Calculated properties

1. ZrGe2O6 in C222: MACE-MPA-0 (machine-learned potential) (remark: without LO-TO splitting) highest Γ-point phonon frequency 871 1/cm
2. InGaAlP3 in P3m1: PET-OMat-S (machine-learned potential) V/N 23 Å^3/atom
3. fcc Ir in Fm-3m: PBE stiffness matrix element C44 255.7 GPa, ν_VRH 0.238, longitudinal wave velocity of the polycrystalline aggregate 5.415 km/s, speed of sound (shear waves, polycrystal) 3.173 km/s, Debye temperature derived from elastic moduli 430.1 K; vs measured: C44 = 270 GPa (0 K), Poisson's ratio = 0.262 (fcc, 298 K, annealed), longitudinal speed of sound = 5.416 km/s (cubic, 0 K), transverse speed of sound = 3050 m/s, or 3.05 km/s (fcc), Debye temperature = 420 K (cubic)
4. ordered W0.5Mo0.5N in #187, ε_biax = -1% in the (0001) plane: PBE V/N 10 Å^3/atom
5. wurtzite AlN in P63mc, on the lattice of WN: PBEsol average nearest-neighbor distance ⟨d_NN⟩ 1.784 angstrom, Al-site bond length averaged over the 4 nearest neighbours 1.982 angstrom
6. In2GaAlO6 in #8, +6.75% [100]/[010] shear strain: PBE hole effective mass (harmonic mean over directions) 2.559 m₀
7. Y3ScCu4 in #229, +1% (111) biaxial strain, out-of-plane dimension fixed: PBE DOS within ~0.2 eV of E_F 0.670 states/eV per atom, E_strain 2.162 meV/atom, average in-plane stress (tensile positive) 1.653 GPa
8. CuAsBr4 in C2/m, at 0.5 GPa: PBE+D3(BJ) calculated smallest direct gap 0.276 eV
9. CsLaSn2S6 in #123: PET-OMat-S (machine-learned potential) Hill-averaged shear modulus G_H 23.08 GPa, Young's modulus E in the Hill approximation 60.58 GPa, stiffness matrix element C11 79.59 GPa, stiffness matrix element C12 51.18 GPa, stiffness matrix element C13 28.44 GPa, stiffness matrix element C33 109.7 GPa
10. Sc3NiSi3 in #12: BLYP calculated band gap 0.0 eV
11. WZrS2Te2 in #6: PBE+D3(BJ) formation energy from the elements -0.8 eV/atom
12. hafnium silicate (HfSiO4) in #65, ε_biax = +1.2% in the (001) plane: LDA calculated band gap 1.6 eV; vs measured: unstrained HfSiO4 (amorphous): band gap = 6.0 eV
13. LaScInBiO6 in #6: MACE-MPA-0 (machine-learned potential) (remark: without LO-TO splitting) highest Γ-point phonon frequency 613 1/cm
14. dicobalt silicide (Co2Si) in #194, fixed Pd2Si cell: PBE (remark: doubtful) magnetic moment 0.7 μB/atom
15. Sn2Zr2CGe3 in #160: LDA formation energy from the elements 0.3 eV/atom
16. Mg5ZnO6 in #65, at a pressure of 5 GPa: HSE06@PBE calculated band gap 5.0 eV
17. Ge5S3Se7 in P3m1: rev-vdW-DF2 V/N 22 Å^3/atom
18. Ru2PtNi in #156: PET-OMat-S (machine-learned potential) Hill-averaged shear modulus G_H 97.72 GPa, Young's modulus E in the Hill approximation 259.2 GPa, stiffness matrix element C11 413.4 GPa, stiffness matrix element C12 178.1 GPa, stiffness matrix element C13 159.1 GPa, stiffness matrix element C33 421.8 GPa
19. gallium phosphide (GaP) in #166, ε_biax = +1% in the (11-20) plane: r²SCAN (remark: without LO-TO splitting) highest Γ-point phonon frequency 454 1/cm; vs measured: unstrained GaP (F-43m): highest zone-centre phonon = 366 cm⁻¹ (300 K, infrared reflectivity)
20. V2CO in #123: PBE (remark: not the ground state) magnetic moment 0.2 μB/atom
21. ZrPb2O in #65: PBEsol V/N 24 Å^3/atom
22. KTlTeCl6 in P4/nmm: LDA calculated band gap 2.1 eV
23. TaV2MoCN3 in P3m1, +2.4% biaxial strain in the (0001) plane: PBE perpendicular strain ε_⊥ along the (0001) normal -0.968 %
24. ordered Ge0.5Si2.5N4 in #82, at a pressure of 8 GPa: GFN1-xTB (tight binding) calculated band gap 4.3 eV
25. L21 FeCo2Si, ε_biax = +1% in the (001) plane: PBEsol magnetic moment 1.3 μB/atom; vs measured: unstrained FeCo2Si (L2_1, Fm-3m): saturation moment per atom = 1.5 μB (5 K, bulk, prepared at 1000 C)
26. W2MoO9 in #164, uniaxial strain ∥ [0001]: +3%, transverse dimensions constant: SevenNet-l3i5 (machine-learned potential) E_strain 11.41 meV/atom, applied uniaxial stress (σ > 0 for tension) 8.379 GPa
27. Ca3Mn2O7 in Cmcm, -3.6% biaxial strain in the (001) plane, other dimensions held: LDA (remark: doubtful: the gap is so narrow that the bands may be inverted) electron band mass 0.58 m₀
28. potassium hexabromoselenate (K2SeBr6) in #225: r²SCAN V/N 32 Å^3/atom; vs measured: volume = 30.91 Å³/atom (diffraction)
29. Ba3HfTi2O9 in #25, ε_biax = -0.8% in the (001) plane: WC electron band mass 0.72 m₀
30. Ga in Cmce: r²SCAN+D3(BJ) DOS within ~0.2 eV of E_F 0.178 states/eV per atom
31. Ni2P2S3Se3 in #146: r²SCAN+rVV10 V/N 20 Å^3/atom
32. SnSiTe in #129: r²SCAN+rVV10 V/N 25 Å^3/atom